Simulation summary

Crystal; Symmetry; Functional; Remark; Result; experiment
orthorhombic Tm2Hg; Pnma, no. 62; DFT-HSE06; 4f levels left out; calculated Eg 0.00 eV; -
orthorhombic TaNiB2; Pnma, no. 62; r2SCAN+rVV10; -; ΔHf -0.69 eV per atom; -
triclinic Cu5Cr2O10; P-1, no. 2; r2SCAN+U; -; "modulus of rigidity 35 GPa; E 90 GPa"; -
monoclinic ErMoO4Cl; C2/m, no. 12; DFT-r2SCAN; -; "density 5.12 g/cm3; signed distance to the hull of all other phases (positive above) -27 meV per atom"; -
cubic Sc6Ga2O (111) surface; Fm-3m, no. 225; r2SCAN+rVV10; -; E_vac − EF 3.85 eV; -
B11 TiAu; P4/nmm; DFT-PBEsol; -; average volume per atom 16.4 Å³ per atom; TiAu (Pm-3m): volume 17.23 Å³/atom (diffraction)
tetragonal ZrTiPd; P4/nmm, no. 129; r2SCAN+rVV10; -; calculated Eg 0.00 eV; -
orthorhombic Rb2C2O4; Pbam, no. 55; G₀W₀@r2SCAN, before the exciton; -; calculated QP gap Eg (G₀W₀, no e–h interaction) 6.83 eV; -